DFT results

We ran DFT-PBE on HLuO in Fddd, no. 70 (at p = 9 GPa) and found that its cell length b is 8.126 Å, its unit cell dimension c is 10.27 Å, its volumetric mass density is 8.591 g/cc, its mean nearest-neighbor separation is 2.101 Å and its mean distance d_avg of the 6 nearest atoms from the Lu site is 2.139 Å. We ran DFT-PBEsol on Al2C2Cr3W in P3m1, no. 156 and found that its formation enthalpy is -0.17 eV atom⁻¹. We ran DFT-PBEsol on Ba2PbTiO6 in Pmm2 (-3.6% uniaxial strain along [100]) and found that its calculated energy band gap is 0.51 eV. When CZr in Fm-3m, no. 225 (lattice fixed to that of NbC) is calculated with DFT-PBEsol, the Voigt-Reuss-Hill Poisson ratio ν_VRH is 0.264, the longitudinal sound speed in the polycrystalline material is 9.572 km s⁻¹, the transverse acoustic velocity v_T in polycrystalline form is 5.422 km s⁻¹ and the Debye temperature derived from elastic moduli is 807.1 K. In experiments on unstrained CZr (NaCl type, Fm-3m), the Debye temperature is 649 K (calorimetric). In experiments on unstrained CZr (cubic, Fm-3m), the Poisson's ratio is 0.19. When S2SbTl in R-3m, no. 166 is calculated with r2SCANh, the calculated energy band gap is 0.69 eV. Experimentally, S2SbTl (P-1) has a band gap of 1.67 eV (direct). When monoclinic Ag2CO3 (-0.8% [010] uniaxial strain) is calculated with DFT-PBEsol, the mean atomic volume is 12.3 A^3/atom. Measurements on unstrained Ag2CO3 (P21/m) find a volume of 12.57 Å³/atom (diffraction). We ran hybrid DFT (HSE06) on AlO4ScZn in R3m, no. 160 (-1.2% (0001) biaxial strain) and found that its calculated energy band gap is 5.10 eV. When ZnGeN2 in P3m1 is calculated with DFT-PBEsol, the modulus of rigidity (Hill average) is 80.12 GPa, the Young's modulus (Voigt–Reuss–Hill average) is 206.2 GPa, the elastic stiffness constant C11 is 272.9 GPa, the elastic stiffness constant C12 is 118.2 GPa, the elastic stiffness constant C13 is 82.07 GPa and the elastic stiffness constant C33 is 339.2 GPa. When O4ScTa in P-1, no. 2 (+0.5% [100] uniaxial strain) is calculated with DFT-PBEsol, the static dielectric constant is 20.0. We ran PBE+rVV10L on WSSe in P-6m2 and found that its calculated E_g (direct) is 1.008 eV. As measured, WSSe (alloy, P63/mmc) has an optical gap of 1.77 eV (1 layer, micro-photoluminescence peak). When CdCl2 in Pnnm, no. 58 is calculated with HSE06@PBE, the calculated energy band gap is 4.03 eV. As measured, CdCl2 (phase not stated) has a band gap of 6.7 eV (35 K, approximate, onset of interband transition above exciton peak, reflectance). When As2MgSi in Pna21, no. 33 is calculated with DFT-PBEsol, the mean atomic volume is 23.5 A^3/atom.